Relaxed structures from a DFT study of Nb on Sc's site in Sc2O3 (Ia-3)

They can include metastable forms and reference structures, such as a clean host or a free molecule. Learned potentials proposed many of the starting structures, and made any amorphous part.

A periodic cell (NbO48Sc31, charge +2), relaxed in r2SCAN with forces of up to 0.18 eV/Å left:
80
Lattice="0 0 -9.8336 0 9.8336 0 9.8336 0 0" pbc="T T T"
Sc 2.482 2.828 -9.804
Nb 0 9.829 -9.832
O 8.502 8.595 -9.008
O 3.538 1.295 -8.899
O 6.317 3.628 -8.899
O 1.387 6.241 -8.891
O 9.007 1.326 -8.6
O 5.853 6.316 -8.557
O 0.935 3.539 -8.542
O 3.937 8.443 -8.548
O 1.24 9.008 -8.504
O 6.24 0.944 -8.449
O 3.626 3.98 -8.442
O 8.543 5.895 -8.444
Sc 4.927 2.467 -7.72
Sc -0.001 7.341 -7.716
Sc 2.113 4.928 -7.368
Sc 7.027 4.93 -7.37
Sc 2.829 0.036 -7.35
Sc 7.708 9.831 -7.342
Sc 0.031 2.485 -7.008
Sc 4.902 7.367 -7.031
O 1.293 0.937 -6.295
O 8.552 3.979 -6.318
O 3.62 5.862 -6.305
O 6.203 8.895 -6.322
O 3.98 1.397 -6.206
O 5.861 3.531 -6.214
O 0.934 6.32 -6.208
O 8.889 8.446 -6.243
O 8.442 1.287 -5.897
O 1.394 3.628 -5.855
O 6.302 6.211 -5.865
O 3.516 8.553 -5.857
Sc 4.916 0.001 -4.92
Sc 2.467 2.115 -4.906
Sc 7.365 2.804 -4.933
Sc -0.001 4.917 -4.919
Sc 4.917 4.917 -4.92
Sc 2.464 7.028 -4.907
Sc 7.365 7.718 -4.931
Sc 9.832 9.832 -4.918
O 6.316 1.278 -3.98
O 3.531 3.623 -3.973
O 8.437 6.205 -3.984
O 1.391 8.545 -3.942
O 0.943 1.386 -3.595
O 8.895 3.514 -3.633
O 3.97 6.301 -3.625
O 5.851 8.439 -3.632
O 3.629 0.937 -3.517
O 6.21 3.97 -3.534
O 1.278 5.855 -3.52
O 8.538 8.896 -3.542
Sc 4.931 2.464 -2.807
Sc 9.799 7.35 -2.83
Sc 2.122 0.001 -2.497
Sc 2.801 4.903 -2.468
Sc 7.717 4.905 -2.47
Sc 7.006 9.798 -2.485
Sc 9.831 2.495 -2.13
Sc 4.905 7.365 -2.119
O 1.285 3.938 -1.393
O 6.203 5.851 -1.398
O 3.593 8.89 -1.389
O 8.597 0.825 -1.327
O 5.894 1.39 -1.29
O 3.977 3.517 -1.283
O 8.896 6.294 -1.298
O 0.828 8.506 -1.242
O 8.446 3.591 -0.947
O 3.513 6.205 -0.94
O 6.292 8.539 -0.94
O 1.322 1.235 -0.827
Sc 4.915 0.001 -0.002
Sc 7.337 2.124 -0.002
Sc 4.916 4.917 -0.003
Sc 9.832 4.918 -0.002
Sc 7.351 7.005 -0.037
Sc 2.49 7.71 -0.005

A periodic cell (NbO48Sc31, atomic moments summing to 1.6 μB), relaxed in r2SCAN with forces of up to 0.23 eV/Å left:
80
Lattice="0 0 -9.8336 0 9.8336 0 9.8336 0 0" pbc="T T T"
Sc 7.368 2.11 -9.832
Sc 7.378 7.037 -9.828
O 3.522 1.289 -8.902
O 6.306 3.626 -8.897
O 1.393 6.202 -8.899
O 8.404 8.546 -8.829
O 0.935 3.518 -8.552
O 8.863 1.387 -8.531
O 5.851 6.308 -8.546
O 3.969 8.439 -8.548
O 6.188 0.941 -8.441
O 3.621 3.973 -8.449
O 8.539 5.845 -8.444
O 1.279 8.866 -8.415
Sc 4.911 2.459 -7.726
Sc 9.819 7.36 -7.723
Sc 2.806 0.008 -7.383
Sc 7.686 0.004 -7.35
Sc 2.104 4.916 -7.384
Sc 7.022 4.915 -7.377
Sc 0.004 2.459 -7.029
Sc 4.908 7.371 -7.029
O 1.286 0.935 -6.315
O 8.543 3.979 -6.31
O 3.624 5.851 -6.313
O 6.189 8.885 -6.302
O 3.974 1.393 -6.209
O 5.853 3.523 -6.207
O 0.935 6.306 -6.206
O 8.886 8.441 -6.196
O 8.441 1.29 -5.856
O 1.393 3.628 -5.862
O 6.306 6.203 -5.858
O 3.52 8.546 -5.859
Sc -0.001 0.001 -4.919
Sc 4.916 0.001 -4.92
Sc 2.458 2.112 -4.923
Sc 7.374 2.809 -4.919
Sc -0.001 4.916 -4.918
Sc 4.916 4.916 -4.92
Sc 2.457 7.022 -4.921
Sc 7.371 7.72 -4.916
O 6.313 1.287 -3.979
O 3.525 3.629 -3.981
O 8.439 6.205 -3.977
O 1.39 8.541 -3.984
O 0.943 1.393 -3.644
O 8.895 3.526 -3.633
O 3.978 6.309 -3.631
O 5.856 8.442 -3.629
O 3.641 0.947 -3.537
O 6.207 3.981 -3.526
O 1.288 5.856 -3.526
O 8.545 8.896 -3.526
Sc 4.923 2.461 -2.81
Sc 9.827 7.374 -2.806
Sc 2.807 4.915 -2.462
Sc 7.727 4.917 -2.455
Sc 2.14 9.83 -2.491
Sc 7.029 9.827 -2.457
Sc 0.012 2.471 -2.117
Sc 4.921 7.373 -2.112
O 8.555 0.963 -1.418
O 1.29 3.987 -1.394
O 6.21 5.859 -1.388
O 3.64 8.889 -1.399
O 5.861 1.392 -1.29
O 3.982 3.527 -1.293
O 8.895 6.314 -1.285
O 0.965 8.45 -1.304
O 1.435 1.292 -1.015
O 8.437 3.63 -0.941
O 3.525 6.205 -0.942
O 6.308 8.546 -0.938
Nb 0.005 0.006 0.001
Sc 4.914 -0.001 -0.002
Sc 2.453 2.8 -0.01
Sc -0.001 4.916 -0.002
Sc 4.916 4.917 -0.002
Sc 2.463 7.721 -0.006

A periodic cell (NbO48Sc31, charge -2, atomic moments summing to 1.6 μB), relaxed in r2SCAN with forces of up to 0.14 eV/Å left:
80
Lattice="0 0 -9.8336 0 9.8336 0 9.8336 0 0" pbc="T T T"
Sc 7.377 7.052 -9.823
Sc 2.444 7.728 -9.828
Nb 0.178 0.181 -9.652
Sc 2.331 2.72 -9.711
O 3.647 1.312 -8.974
O 6.29 3.637 -8.903
O 1.385 6.194 -8.918
O 8.449 8.565 -8.868
O 3.981 8.466 -8.56
O 6.19 0.917 -8.45
O 8.718 1.515 -8.514
O 0.862 3.648 -8.525
O 8.513 5.856 -8.455
O 5.838 6.322 -8.547
O 3.604 3.97 -8.423
O 1.321 8.721 -8.323
Sc 4.925 2.453 -7.745
Sc 9.804 7.353 -7.713
Sc 2.722 0.125 -7.501
Sc 7.726 0.01 -7.391
Sc 2.085 4.926 -7.383
Sc 7.022 4.91 -7.375
Sc 0.128 2.331 -7.117
Sc 4.887 7.405 -7.03
O 8.536 4 -6.306
O 3.623 5.857 -6.313
O 6.201 8.895 -6.316
O 1.312 0.861 -6.187
O 3.969 1.413 -6.23
O 5.855 3.524 -6.211
O 0.933 6.291 -6.197
O 8.872 8.417 -6.186
O 8.47 1.275 -5.855
O 1.413 3.604 -5.865
O 6.296 6.208 -5.855
O 3.528 8.54 -5.84
Sc 4.902 0.002 -4.952
Sc 7.406 2.804 -4.95
Sc 2.45 2.089 -4.909
Sc 4.91 4.911 -4.926
Sc 9.831 4.884 -4.936
Sc 2.459 7.024 -4.927
Sc 7.368 7.717 -4.914
Sc 9.824 9.816 -4.898
O 6.322 1.289 -3.996
O 3.523 3.625 -3.98
O 8.445 6.201 -3.982
O 1.38 8.513 -3.979
O 0.918 1.386 -3.642
O 8.894 3.519 -3.635
O 3.979 6.296 -3.627
O 5.853 8.447 -3.636
O 3.637 0.934 -3.545
O 6.208 3.979 -3.54
O 1.289 5.84 -3.515
O 8.539 8.872 -3.505
Sc 4.91 2.459 -2.813
Sc 0.01 7.377 -2.784
Sc 7.052 0.013 -2.458
Sc 7.718 4.922 -2.469
Sc 2.12 9.806 -2.483
Sc 2.803 4.887 -2.431
Sc 0.008 2.446 -2.109
Sc 4.922 7.368 -2.119
O 8.563 0.968 -1.384
O 1.274 3.982 -1.367
O 6.199 5.854 -1.39
O 3.646 8.871 -1.421
O 5.854 1.38 -1.321
O 3.996 3.528 -1.297
O 8.871 6.33 -1.295
O 0.964 8.452 -1.271
O 1.51 1.32 -1.114
O 8.414 3.649 -0.964
O 6.33 8.54 -0.965
O 3.519 6.201 -0.942
Sc 7.352 2.123 -0.03
Sc 4.884 4.901 -0.002
Sc 9.814 4.936 -0.011
Sc 4.934 9.822 -0.02

A periodic cell (NbO48Sc31, charge -1, atomic moments summing to 2.4 μB), relaxed in r2SCAN:
80
Lattice="0 0 -9.8336 0 9.8336 0 9.8336 0 0" pbc="T T T"
Nb 0.007 0.008 -9.828
Sc 7.382 7.032 -9.831
Sc 2.457 7.721 -9.819
O 3.525 1.29 -8.896
O 6.299 3.629 -8.901
O 1.393 6.184 -8.896
O 8.365 8.513 -8.813
O 8.8 1.475 -8.513
O 0.939 3.525 -8.547
O 5.85 6.305 -8.543
O 4.003 8.445 -8.542
O 6.183 0.939 -8.443
O 3.627 3.978 -8.441
O 8.537 5.829 -8.447
O 1.322 8.801 -8.361
Sc 4.915 2.456 -7.73
Sc 9.814 7.372 -7.724
Sc 7.721 0.017 -7.377
Sc 2.103 4.915 -7.381
Sc 7.02 4.908 -7.383
Sc 2.798 9.83 -7.385
Sc 9.827 2.451 -7.036
Sc 4.922 7.38 -7.023
O 1.287 0.941 -6.31
O 8.54 3.982 -6.305
O 3.628 5.853 -6.314
O 6.202 8.897 -6.304
O 3.977 1.395 -6.208
O 5.852 3.522 -6.205
O 0.934 6.3 -6.206
O 8.891 8.439 -6.188
O 1.394 3.628 -5.858
O 6.311 6.202 -5.856
O 3.528 8.542 -5.855
O 8.445 1.293 -5.832
Sc 4.916 0 -4.92
Sc 2.455 2.105 -4.92
Sc 7.379 2.81 -4.913
Sc 4.916 4.917 -4.92
Sc 9.832 4.916 -4.918
Sc 2.453 7.022 -4.928
Sc 7.376 7.728 -4.917
Sc -0.001 9.832 -4.918
O 6.304 1.291 -3.984
O 3.521 3.631 -3.982
O 8.438 6.205 -3.982
O 1.387 8.537 -4.006
O 0.938 1.394 -3.651
O 8.896 3.532 -3.633
O 3.978 6.31 -3.633
O 5.854 8.439 -3.631
O 3.629 0.936 -3.536
O 6.202 3.979 -3.524
O 1.292 5.851 -3.532
O 8.543 8.892 -3.526
Sc 4.909 2.453 -2.815
Sc 0.004 7.381 -2.803
Sc 7.032 0.004 -2.454
Sc 2.809 4.922 -2.455
Sc 7.728 4.919 -2.458
Sc 2.11 9.816 -2.464
Sc 0.015 2.459 -2.114
Sc 4.918 7.377 -2.108
O 8.512 1.023 -1.469
O 1.292 4.004 -1.39
O 6.203 5.855 -1.397
O 3.646 8.892 -1.397
O 5.828 1.387 -1.297
O 3.981 3.53 -1.295
O 8.892 6.31 -1.291
O 1.023 8.365 -1.323
O 1.474 1.323 -1.034
O 8.437 3.647 -0.945
O 3.532 6.203 -0.939
O 6.309 8.543 -0.944
Sc 4.915 -0.001 -0.003
Sc 7.372 2.112 -0.02
Sc 2.448 2.801 -0.007
Sc 4.916 4.917 -0.002
Sc 9.831 4.916 -0.002

A periodic cell (NbO48Sc31, charge +1, atomic moments summing to 0.8 μB), relaxed in r2SCAN:
80
Lattice="0 0 -9.8336 0 9.8336 0 9.8336 0 0" pbc="T T T"
Sc 2.464 2.815 -9.816
O 3.526 1.289 -8.906
O 6.311 3.631 -8.897
O 1.392 6.212 -8.893
O 8.472 8.577 -8.922
O 8.918 1.359 -8.58
O 5.852 6.317 -8.552
O 0.929 3.528 -8.546
O 3.957 8.439 -8.547
O 1.254 8.918 -8.476
O 6.212 0.941 -8.443
O 3.623 3.979 -8.442
O 8.542 5.876 -8.443
Sc 4.916 2.463 -7.727
Sc 0 7.347 -7.713
Sc 2.813 0.018 -7.373
Sc 2.109 4.918 -7.372
Sc 7.02 4.927 -7.373
Sc 7.709 9.831 -7.35
Sc 0.018 2.463 -7.021
Sc 4.907 7.371 -7.025
O 1.289 0.929 -6.309
O 8.548 3.98 -6.321
O 3.624 5.857 -6.309
O 6.202 8.895 -6.314
O 3.977 1.391 -6.213
O 5.853 3.527 -6.212
O 0.936 6.312 -6.204
O 8.891 8.439 -6.215
O 8.438 1.29 -5.879
O 1.392 3.624 -5.858
O 6.305 6.209 -5.857
O 3.514 8.548 -5.857
Sc 4.915 -0.001 -4.919
Sc 9.832 -0.001 -4.92
Sc 2.463 2.109 -4.92
Sc 7.369 2.812 -4.929
Sc 4.915 4.917 -4.919
Sc 9.832 4.916 -4.92
Sc 2.462 7.021 -4.909
Sc 7.369 7.724 -4.92
O 6.316 1.285 -3.982
O 3.524 3.624 -3.982
O 8.44 6.209 -3.98
O 1.392 8.544 -3.96
O 0.941 1.392 -3.623
O 8.895 3.521 -3.634
O 3.978 6.306 -3.627
O 5.855 8.441 -3.626
O 3.63 0.939 -3.524
O 6.207 3.976 -3.53
O 1.283 5.852 -3.518
O 8.543 8.903 -3.529
Sc 4.923 2.463 -2.814
Sc 9.814 7.369 -2.816
Sc 2.123 0 -2.488
Sc 2.812 4.907 -2.466
Sc 7.721 4.914 -2.467
Sc 7.019 9.815 -2.466
Sc 9.831 2.486 -2.125
Sc 4.914 7.37 -2.113
O 8.577 0.915 -1.362
O 1.289 3.957 -1.396
O 6.208 5.854 -1.396
O 3.62 8.893 -1.394
O 5.874 1.394 -1.293
O 3.978 3.515 -1.287
O 8.901 6.305 -1.293
O 0.913 8.474 -1.258
O 1.36 1.256 -0.916
O 8.439 3.62 -0.945
O 3.52 6.202 -0.941
O 6.306 8.544 -0.934
Nb 0 0 -0.002
Sc 4.916 0 -0.002
Sc 7.345 2.123 -0.001
Sc -0.001 4.916 -0.003
Sc 4.915 4.916 -0.003
Sc 7.368 7.019 -0.022
Sc 2.485 7.71 -0.004

A periodic cell (NbO48Sc31, charge +2), relaxed in r2SCAN:
80
Lattice="0 0 -9.8336 0 9.8336 0 9.8336 0 0" pbc="T T T"
O 6.31 3.637 -8.894
O 1.386 6.241 -8.884
O 8.475 8.548 -8.896
O 3.443 1.215 -8.799
O 0.929 3.543 -8.551
O 8.891 1.396 -8.549
O 5.838 6.328 -8.548
O 3.941 8.492 -8.503
O 6.188 0.944 -8.445
O 3.624 3.95 -8.443
O 8.537 5.863 -8.432
O 1.357 8.974 -8.381
Sc 4.948 2.495 -7.728
Sc 9.811 7.349 -7.714
Sc 2.107 4.918 -7.376
Sc 7.025 4.918 -7.377
Nb 2.826 9.832 -7.381
Sc 7.726 9.832 -7.378
Sc 9.811 2.484 -7.041
Sc 4.948 7.339 -7.028
O 1.359 0.859 -6.376
O 3.939 1.338 -6.255
O 8.537 3.972 -6.322
O 3.624 5.886 -6.31
O 6.187 8.889 -6.311
O 5.838 3.506 -6.207
O 0.929 6.293 -6.202
O 8.89 8.436 -6.206
O 3.44 8.617 -5.959
O 8.474 1.285 -5.86
O 1.386 3.594 -5.869
O 6.309 6.198 -5.859
Sc 4.965 0.006 -4.883
Sc 2.458 2.122 -4.889
Sc 7.384 2.807 -4.918
Sc 4.914 4.919 -4.912
Sc 9.825 4.905 -4.915
Sc 2.423 6.999 -4.899
Sc 7.38 7.714 -4.918
Sc 9.811 9.808 -4.895
O 6.313 1.282 -3.99
O 3.519 3.623 -3.985
O 8.443 6.203 -3.979
O 1.405 8.54 -3.977
O 0.946 1.393 -3.654
O 8.892 3.518 -3.633
O 3.972 6.316 -3.634
O 5.851 8.444 -3.631
O 3.638 0.934 -3.542
O 6.201 3.972 -3.531
O 1.29 5.846 -3.53
O 8.551 8.894 -3.523
Sc 4.916 2.469 -2.808
Sc -0.001 7.364 -2.801
Sc 2.119 0.001 -2.461
Sc 7.035 0.001 -2.459
Sc 2.813 4.916 -2.461
Sc 7.717 4.916 -2.462
Sc -0.001 2.47 -2.12
Sc 4.917 7.366 -2.113
O 8.55 0.942 -1.398
O 1.291 3.985 -1.389
O 6.201 5.859 -1.391
O 3.639 8.902 -1.379
O 5.85 1.392 -1.29
O 3.971 3.517 -1.286
O 8.89 6.314 -1.289
O 0.945 8.443 -1.267
O 1.405 1.295 -0.942
O 8.444 3.631 -0.943
O 3.519 6.211 -0.937
O 6.314 8.552 -0.931
Sc 9.812 0.027 -0.028
Sc 7.38 2.121 -0.003
Sc 2.424 2.835 -0.019
Sc 4.914 4.915 -0.009
Sc 9.825 4.929 -0.006
Sc 7.383 7.027 -0.004
Sc 2.459 7.713 -0.034
Sc 4.964 9.829 -0.039

A periodic cell (NbO48Sc31, atomic moments summing to 1.6 μB), relaxed in r2SCAN with forces of up to 0.12 eV/Å left:
80
Lattice="0 0 -9.8336 0 9.8336 0 9.8336 0 0" pbc="T T T"
Sc 4.916 4.918 -9.832
Sc 4.925 9.818 -9.827
O 3.521 1.281 -8.912
O 6.308 3.628 -8.896
O 1.393 6.21 -8.893
O 8.438 8.545 -8.899
O 8.89 1.396 -8.552
O 4.001 8.388 -8.58
O 0.938 3.528 -8.55
O 5.861 6.305 -8.545
O 6.208 0.938 -8.444
O 3.629 3.972 -8.442
O 8.545 5.855 -8.442
O 1.271 8.903 -8.449
Sc 4.922 2.453 -7.72
Sc 9.827 7.37 -7.725
Nb 2.801 0 -7.379
Sc 7.729 0 -7.378
Sc 2.11 4.917 -7.378
Sc 7.025 4.917 -7.377
Sc 9.828 2.462 -7.031
Sc 4.92 7.38 -7.033
O 1.269 0.933 -6.306
O 8.545 3.98 -6.311
O 3.628 5.862 -6.313
O 6.208 8.894 -6.311
O 4.002 1.442 -6.175
O 5.86 3.531 -6.209
O 0.937 6.307 -6.205
O 8.89 8.437 -6.202
O 8.438 1.289 -5.857
O 1.392 3.625 -5.862
O 6.309 6.205 -5.857
O 3.517 8.557 -5.845
Sc 4.927 0.016 -4.928
Sc 2.457 2.109 -4.913
Sc 7.375 2.812 -4.92
Sc 4.916 4.916 -4.922
Sc 9.832 4.916 -4.918
Sc 2.455 7.022 -4.916
Sc 7.371 7.722 -4.918
Sc 9.818 9.831 -4.905
O 6.315 1.293 -3.976
O 3.521 3.631 -3.977
O 8.439 6.204 -3.98
O 1.39 8.543 -3.979
O 0.934 1.392 -3.627
O 8.893 3.524 -3.631
O 3.978 6.308 -3.631
O 5.853 8.445 -3.631
O 3.629 0.94 -3.524
O 6.203 3.979 -3.526
O 1.289 5.855 -3.527
O 8.54 8.893 -3.522
Sc 4.916 2.457 -2.81
Sc 9.832 7.374 -2.812
Sc 2.107 0.002 -2.461
Sc 7.018 0.001 -2.46
Sc 2.806 4.915 -2.461
Sc 7.724 4.917 -2.46
Sc -0.001 2.461 -2.109
Sc 4.916 7.377 -2.112
O 8.54 0.943 -1.4
O 1.288 3.979 -1.394
O 6.203 5.854 -1.395
O 3.628 8.895 -1.398
O 5.854 1.389 -1.289
O 3.979 3.525 -1.29
O 8.895 6.308 -1.291
O 0.934 8.443 -1.295
O 1.388 1.29 -0.941
O 8.439 3.63 -0.942
O 3.52 6.203 -0.946
O 6.315 8.54 -0.945
Sc 9.815 0.003 -0.017
Sc 7.372 2.112 -0.003
Sc 2.454 2.812 -0.006
Sc 9.831 4.917 -0.001
Sc 7.376 7.02 -0.002
Sc 2.457 7.725 -0.009

A periodic cell (NbO48Sc31, charge -2, atomic moments summing to 1.6 μB), relaxed in r2SCAN with forces of up to 0.27 eV/Å left:
80
Lattice="0 0 -9.8336 0 9.8336 0 9.8336 0 0" pbc="T T T"
Sc 4.887 0.007 -9.796
Sc 4.904 4.926 -9.826
Sc 9.823 4.949 -9.824
Sc 7.398 7.027 -9.8
O 3.533 1.315 -8.957
O 6.283 3.62 -8.897
O 1.403 6.238 -8.902
O 8.468 8.556 -8.899
O 8.865 1.425 -8.583
O 0.925 3.545 -8.566
O 1.296 9.021 -8.579
O 5.857 6.304 -8.538
O 3.985 8.403 -8.519
O 6.199 0.94 -8.441
O 3.613 3.982 -8.448
O 8.535 5.829 -8.447
Sc 4.865 2.413 -7.731
Sc 0.162 7.5 -7.652
Sc 7.73 0.005 -7.385
Sc 2.081 4.91 -7.381
Sc 7.019 4.916 -7.379
Sc 9.795 2.489 -7.052
Nb 2.659 9.544 -7.123
Sc 4.928 7.379 -6.998
O 1.251 1.081 -6.41
O 8.509 3.979 -6.293
O 3.605 5.843 -6.33
O 6.235 8.908 -6.315
O 3.966 1.336 -6.198
O 5.825 3.501 -6.206
O 0.827 6.177 -6.226
O 8.836 8.423 -6.216
O 8.435 1.283 -5.888
O 1.388 3.633 -5.852
O 6.31 6.196 -5.848
O 3.736 8.464 -5.619
Sc 2.347 7.098 -5.07
Sc 0.148 9.733 -5.056
Sc 4.979 0.03 -4.904
Sc 2.46 2.1 -4.944
Sc 7.369 2.792 -4.934
Sc 4.888 4.933 -4.918
Sc 9.825 4.89 -4.901
Sc 7.387 7.728 -4.91
O 3.517 3.627 -3.984
O 8.423 6.192 -3.963
O 6.349 1.301 -3.936
O 1.413 8.529 -3.888
O 0.962 1.38 -3.667
O 8.865 3.502 -3.627
O 4.002 6.293 -3.618
O 5.897 8.446 -3.604
O 3.656 0.958 -3.505
O 6.197 3.984 -3.527
O 1.276 5.857 -3.547
O 8.568 8.883 -3.54
Sc 4.92 2.467 -2.798
Sc 0 7.381 -2.809
Sc 2.117 0.009 -2.466
Sc 2.803 4.947 -2.492
Sc 7.712 4.918 -2.456
Sc 7.051 9.817 -2.453
Sc 0.012 2.463 -2.142
Sc 4.918 7.375 -2.119
O 8.539 0.973 -1.424
O 1.282 3.994 -1.414
O 6.205 5.854 -1.38
O 3.635 8.897 -1.388
O 5.85 1.388 -1.282
O 3.978 3.547 -1.299
O 8.886 6.318 -1.288
O 0.927 8.444 -1.293
O 1.38 1.311 -0.98
O 8.437 3.637 -0.946
O 3.521 6.216 -0.94
O 6.319 8.544 -0.921
Sc 9.81 0.02 -0.042
Sc 7.358 2.124 -0.013
Sc 2.456 2.804 -0.007
Sc 2.464 7.751 -0.006

A periodic cell (NbO48Sc31, charge -1, atomic moments summing to 0.8 μB), relaxed in r2SCAN with forces of up to 0.28 eV/Å left:
80
Lattice="0 0 -9.8336 0 9.8336 0 9.8336 0 0" pbc="T T T"
Sc 4.891 0.019 -9.807
Sc 4.907 4.92 -9.831
Sc 9.822 4.948 -9.821
Sc 7.402 7.03 -9.803
O 3.517 1.303 -8.951
O 6.281 3.619 -8.892
O 1.408 6.245 -8.897
O 8.478 8.557 -8.897
O 8.878 1.411 -8.572
O 0.926 3.543 -8.558
O 1.314 9.035 -8.573
O 5.851 6.311 -8.538
O 3.951 8.429 -8.483
O 6.196 0.938 -8.437
O 3.615 3.977 -8.445
O 8.537 5.838 -8.44
Sc 4.865 2.417 -7.731
Sc 0.155 7.491 -7.657
Sc 2.085 4.908 -7.383
Sc 7.028 4.907 -7.384
Sc 7.725 9.832 -7.383
Nb 2.654 9.547 -7.179
Sc 9.806 2.478 -7.045
Sc 4.948 7.348 -6.999
O 1.281 1.027 -6.371
O 8.518 3.964 -6.302
O 3.608 5.86 -6.33
O 6.228 8.895 -6.31
O 3.93 1.279 -6.22
O 5.816 3.487 -6.203
O 0.844 6.186 -6.221
O 8.845 8.423 -6.211
O 8.448 1.277 -5.883
O 1.387 3.619 -5.851
O 6.312 6.187 -5.851
O 3.684 8.528 -5.703
Sc 2.354 7.093 -5.062
Sc 0.115 9.741 -5.026
Sc 4.986 0.03 -4.89
Sc 2.461 2.123 -4.917
Sc 7.372 2.791 -4.93
Sc 4.896 4.93 -4.913
Sc 9.822 4.89 -4.903
Sc 7.391 7.721 -4.909
O 3.521 3.63 -3.985
O 8.428 6.192 -3.965
O 6.346 1.3 -3.94
O 1.418 8.542 -3.905
O 0.965 1.394 -3.666
O 8.866 3.506 -3.628
O 1.281 5.865 -3.555
O 3.995 6.308 -3.631
O 5.888 8.447 -3.612
O 3.655 0.962 -3.513
O 6.198 3.985 -3.527
O 8.565 8.882 -3.534
Sc 4.926 2.473 -2.791
Sc 0.001 7.376 -2.809
Sc 2.119 0.017 -2.465
Sc 2.803 4.95 -2.491
Sc 7.713 4.919 -2.452
Sc 7.048 9.818 -2.449
Sc 0.009 2.474 -2.137
Sc 4.923 7.373 -2.119
O 8.536 0.974 -1.421
O 1.282 4.002 -1.412
O 6.205 5.857 -1.378
O 3.635 8.898 -1.385
O 5.849 1.391 -1.277
O 3.975 3.548 -1.298
O 8.89 6.321 -1.287
O 0.933 8.443 -1.29
O 1.376 1.311 -0.982
O 8.438 3.639 -0.939
O 3.524 6.218 -0.944
O 6.316 8.546 -0.919
Sc 9.799 0.027 -0.057
Sc 7.362 2.125 -0.006
Sc 2.451 2.806 -0.009
Sc 2.462 7.737 -0.036

A periodic cell (NbO48Sc31, charge -1, atomic moments summing to 2.3 μB), relaxed in r2SCAN with forces of up to 0.19 eV/Å left:
80
Lattice="0 0 -9.8336 0 9.8336 0 9.8336 0 0" pbc="T T T"
Sc 0.05 0.031 -9.781
Sc 2.424 2.789 -9.786
Sc 7.376 7.027 -9.832
Sc 2.457 7.728 -9.823
O 3.659 1.331 -9.069
O 6.315 3.634 -8.901
O 1.395 6.193 -8.9
O 8.431 8.546 -8.885
O 3.984 8.45 -8.572
O 8.879 1.397 -8.539
O 0.891 3.578 -8.542
O 8.531 5.853 -8.452
O 5.843 6.321 -8.546
O 6.234 0.929 -8.445
O 3.62 3.977 -8.43
O 1.251 8.808 -8.42
Sc 4.931 2.45 -7.741
Sc 9.821 7.362 -7.714
Nb 2.759 0.178 -7.497
Sc 2.097 4.917 -7.377
Sc 7.025 4.92 -7.376
Sc 7.73 9.827 -7.371
Sc 0.061 2.409 -7.04
Sc 4.882 7.408 -7.032
O 8.553 3.974 -6.317
O 3.619 5.862 -6.314
O 6.196 8.896 -6.312
O 1.269 0.882 -6.204
O 4.006 1.477 -6.182
O 5.867 3.541 -6.214
O 0.928 6.293 -6.2
O 8.875 8.422 -6.185
O 8.445 1.281 -5.851
O 1.4 3.611 -5.855
O 6.295 6.212 -5.86
O 3.488 8.563 -5.854
Sc 4.891 0.007 -4.951
Sc 2.457 2.099 -4.898
Sc 7.378 2.807 -4.935
Sc 4.909 4.916 -4.929
Sc 9.829 4.903 -4.92
Sc 2.453 7.039 -4.931
Sc 7.359 7.716 -4.913
Sc 9.813 9.818 -4.884
O 6.31 1.291 -3.99
O 3.522 3.63 -3.972
O 8.435 6.195 -3.982
O 1.383 8.533 -3.954
O 0.927 1.387 -3.608
O 8.889 3.515 -3.632
O 3.974 6.306 -3.634
O 5.842 8.449 -3.642
O 3.629 0.939 -3.519
O 6.202 3.981 -3.534
O 1.285 5.849 -3.522
O 8.534 8.871 -3.506
Sc 4.918 2.458 -2.806
Sc 0.002 7.369 -2.797
Sc 7.032 0.008 -2.469
Sc 2.804 4.909 -2.451
Sc 7.72 4.912 -2.462
Sc 2.109 9.829 -2.45
Sc 9.83 2.453 -2.103
Sc 4.917 7.371 -2.121
O 8.554 0.936 -1.385
O 1.284 3.975 -1.391
O 6.2 5.846 -1.395
O 3.641 8.879 -1.408
O 5.883 1.394 -1.304
O 3.981 3.531 -1.289
O 8.884 6.311 -1.293
O 0.945 8.443 -1.279
O 1.394 1.289 -0.962
O 6.338 8.529 -0.975
O 8.433 3.631 -0.948
O 3.521 6.203 -0.942
Sc 7.386 2.105 -0.003
Sc 4.908 4.912 -0.001
Sc 9.829 4.923 -0.004
Sc 4.961 9.809 -0.016
